YBiV2O8 (I-4m2) / HSE06 / computed band gap 4.06 eV [observed: Bi0.5Y0.5VO4 (alloy, I41/amd): band gap 2.7 eV (diffuse reflectance onset)]
rock-salt VC (Fm-3m), (100) surface / the study of adsorption in HSE06 (starting from r2SCAN's structures) / Ead of O using HSE06 0.631 eV
cubic barium zirconate, (110) slab / r2SCAN+rVV10 / E_surf 1.56 J m-2
Ag7Sn3 (P21/m) / r2SCAN+rVV10 / net magnetization 0.00 μB/atom
Ca₃CuSi₂ (Pnma), (102) slab / r2SCAN+rVV10 / vacuum work function 2.87 eV
Pd3AuSn2 (P-3m1) / r²SCAN / B0 138 GPa
FeB (Cmcm), (010) surface, slab: large / RPBE / RPBE ΔE_ads(*O) -0.013 eV
B2 rhodium aluminide / r²SCAN / net magnetization 0.00 μB/atom